Benchmark for C5H12Cl2N4OZn (P-1)

Volume
- calculated, DFT (LDA): 9.493 Å³/atom
- calculated, rVV10: 10.32 Å³/atom
- calculated, r2SCAN+D3(BJ): 10.29 Å³/atom
- calculated, PET-OMat-S+D3(BJ) (machine-learned potential): 10.43 Å³/atom
- calculated, r2SCAN+rVV10: 10.18 Å³/atom
- calculated, HSE06+D3(BJ): 10.59 Å³/atom
- lab: 11.14 Å³/atom (100 K, diffraction)